Compound & Space group & Method & Volume [Å³/atom] & expt. \\
\hline
CuCoP2O7 & P1 & r²SCAN+U & 11.0 & volume 10.79 Å³/atom (293 K, diffraction) \\
NaScF4 & I41/a & r2SCAN meta-GGA & 11.8 & NaScF4 (P31): volume 12.50 Å³/atom (293 K, diffraction) \\
MnAg$_{4}$O$_{2}$ & R-3m & r2SCAN meta-GGA & 14.3 & - \\
CoPt & P63/mmc & DFT (PBE) & 13.7 & CoPt (P4/mmm): volume 13.34 Å³/atom (diffraction) \\
AgInS$_{2}$ & R-3m & r2SCAN meta-GGA & 19.9 & volume 19.76 Å³/atom (diffraction) \\
BaLaCu$_{4}$O$_{8}$ & I-4 & r2SCAN meta-GGA & 12.6 & - \\
TlPt$_{2}$Se$_{3}$ & P-3m1 & HSE06+D3 & 21.3 & - \\
Cu$_{9}$O$_{10}$ & P2/m & r2SCAN meta-GGA & 11.6 & - \\
ZrNiCu$_{4}$ & F-43m & r2SCAN meta-GGA & 13.0 & - \\
Cs$_{2}$NaVCl$_{6}$ & Fm-3m & r²SCAN+U+rVV10 & 27.0 & volume 27.72 Å³/atom (296 K, diffraction) \\
FeClF & Pmmn & r²SCAN+rVV10 & 17.5 & - \\
LiHS & Pmc2$_{1}$ & r²SCAN+rVV10 & 15.4 & volume 15.81 Å³/atom (diffraction) \\
MnNbCl$_{6}$ & R3 & r²SCAN+U+rVV10 & 24.9 & - \\
LaPtGa & P2$_{1}$3 & r2SCAN meta-GGA & 24.0 & - \\
La$_{2}$FeO$_{2}$S$_{2}$ & Ibam & r2SCAN meta-GGA & 19.6 & - \\
TaPdIn & F-43m & r2SCAN meta-GGA & 19.8 & - \\
NaCrCl$_{3}$ & Cc & r²SCAN+rVV10 & 22.0 & - \\
Hg$_{3}$S$_{2}$I$_{2}$ & R-3m & r2SCAN meta-GGA & 34.1 & - \\
CaFeF4 & I4/mcm & r²SCAN+U & 12.7 & - \\
ordered Cs$_{0.25}$Li$_{0.75}$N$_{3}$ & C2/m & r2SCAN meta-GGA & 15.0 & - \\
Cs$_{2}$TlNbSe$_{4}$ & I-42m & r²SCAN+rVV10 & 36.0 & - \\
ordered Cs$_{0.75}$Rb$_{0.25}$Pb & Cc & r2SCAN meta-GGA & 50.0 & - \\
Os$_{2}$SbAsTe$_{2}$ & P2$_{1}$ & r2SCAN meta-GGA & 21.4 & - \\
TiMoSi & P-62m & r2SCAN meta-GGA & 15.0 & - \\